Calculations on ordered Mg0.5Zn0.5F2 in Cmmm with PBE+D3 yield a volume per atom of 11.8 Å^3/atom. With DFT-r2SCAN, we obtain for double perovskite Ca2TiSiO6 (+4.5% biaxial strain in the (001) plane, other dimensions held) an effective mass of electrons of 1.31 m_0. With DFT-HSE06, we obtain for Mo2SeTe3 in P3m1 (+1.5% biaxial strain in the (0001) plane) a calculated Eg of 0.78 eV. Calculations on CdI2-type SnSe2 (+1.5% shear strain between [1-100] and [11-20]) with DFT (LDA) yield an elastic strain energy of 0.665 meV atom⁻¹ and a shear stress component of 0.580 GPa. Calculations on α-quartz SiO2 in P3121 (+2% biaxial strain in the (0001) plane, other dimensions held) with non-SCC DFTB (tight binding) yield an elastic strain energy of 2.231 meV atom⁻¹ and an average in-plane stress (tensile positive) of 1.403 GPa. Calculations on Si7C in C2/m (+1.5% biaxial strain in the (001) plane) with Tersoff (force field) yield a volume per atom of 17.4 Å^3/atom. Calculations on SrCaTiZrO6 in F-43m with DFT-r2SCAN yield an a-axis length of 8.014 Å, a theoretical density of 4.681 g/cm³ and a ⟨dNN⟩ of 2.135 Å. With DFT-PBE, we obtain for Mg3CdZn2O6 in Cm (-1% biaxial strain in the (001) plane) an elastic strain energy of 1.277 meV atom⁻¹ and an average in-plane stress (tensile positive) of -1.559 GPa. Calculations on GdCo2SnGe in I4mm with PET-OMat-S (machine-learned potential) yield a modulus of rigidity (Hill average) of 49.41 GPa, a Young's modulus (Voigt–Reuss–Hill average) of 126.6 GPa, an elastic modulus C11 of 147.8 GPa, an elastic modulus C12 of 61.71 GPa, an elastic modulus C13 of 75.97 GPa and an elastic modulus C33 of 147.1 GPa. With LAK, we obtain for Si4C3Ge in P6_3mc an electronic DOS in a window of about ±0.4 eV centered on the Fermi energy of 0.185 states/eV per atom. Calculations on AgMnOsO4 in P4_122 with DFT-r2SCAN yield a maximum local spin moment of 4.400 μB. With SevenNet-0+D3(BJ) (machine-learned potential), we obtain for orthorhombic Ca2Si a lowest Γ-point phonon frequency excluding acoustic modes (imaginary reported as negative) of 79.38 cm-1. Calculations on fluorite-type SnO2 in Fm-3m with DFT-PBE (remark: doubtful) yield an electronic DOS in a window of about ±0.2 eV centered on the Fermi energy of 0.015 states/eV per atom. Calculations on Mg3Al2N4 in C2/c (-3% uniaxial strain along [001]) with PBE0 yield a calculated smallest direct gap of 4.722 eV. With WC, we obtain for ordered Ta0.25Nb0.75O2 in Pmmm (remark: doubtful: it includes the strain energy of another functional's geometry) a formation enthalpy of -2.69 eV atom⁻¹. Calculations on Mo4S3Te5 in P3m1 with rVV10 yield an elastic modulus C44 of 15.51 GPa. Calculations on NaCl-type GaSb with DFT-PBE yield a formation enthalpy of 0.04 eV atom⁻¹. Measurements on GaSb (F-43m) find a formation enthalpy of -0.217 eV/atom (298 K). With PBE+D3(BJ), we obtain for Sn3MoS8 in P-6m2 a formation enthalpy of -0.37 eV atom⁻¹. Calculations on Fe4CoPdNi2 in Amm2 (+4.5% biaxial strain in the (001) plane) with EAM (force field) (remark: doubtful: this method may have relaxed the cell to another structure than the given one) yield an elastic strain energy of 11.12 meV atom⁻¹ and an average in-plane stress (tensile positive) of 5.157 GPa. Calculations on Ba2ZnO3 in C2/c with MACE-MPA-0 (machine-learned potential) yield a formation enthalpy of -2.31 eV atom⁻¹. With DFT-PBE, we obtain for ScSr2VO6 in P4/mmm a volume per atom of 12.8 Å^3/atom. Calculations on Rb2TiF6 in P-3m1 with HSEsol yield a calculated smallest direct gap of 6.946 eV. With bond-order (force field), we obtain for ordered CdSe0.4Te0.6 in I-4m2 (at 2 GPa) a volume per atom of 30.0 Å^3/atom. Calculations on rock-salt TaC with SevenNet-0 (machine-learned potential) yield a volume per atom of 11.3 Å^3/atom. Measurements on it find a volume of 11.04 Å³/atom (diffraction). With DFT-r2SCAN, we obtain for layered hexagonal AlN (+1.5% biaxial strain in the (10-10) plane, other dimensions held) an elastic strain energy of 6.523 meV atom⁻¹ and an average in-plane stress (tensile positive) of 6.947 GPa. Calculations on CaYScO4 in I4mm with mBJ yield an effective mass of electrons of 0.82 m_0. Calculations on Sr2LaTaO6 in R-3 with PBE0 yield a calculated smallest direct gap of 6.206 eV. With PBE+D3(BJ), we obtain for zinc-blende BP in F-43m a one-third of the trace of the high-frequency dielectric tensor of 9.180, a directionally averaged long-wavelength refractive index of 3.030 and a birefringence n∥ − n⊥ relative to the optic axis of 0.000. In the lab, it shows an electronic permittivity of 8.6 (zincblende) and a refractive index of 3.34 (at 458 nm, 298 K, Brewster angle). With HSE06@PBE, we obtain for Sn3SiO8 in P2 (on the lattice of Sn3GeO8) a calculated Eg of 2.95 eV. Calculations on ordered PbS0.2Te0.8 in R3m with DFT-PBE yield a volume per atom of 44.2 Å^3/atom. With DFT-PBE, we obtain for Hf2Si in R-3m (on the lattice of Ti2Si) a calculated Eg of 0.00 eV. With DFT (LDA), we obtain for YNbO4 in Cmmm (at 1.5 GPa) a volume per atom of 12.7 Å^3/atom. Experiment gives YNbO4 (C2/c) at ambient pressure a volume of 12.22 Å³/atom (diffraction).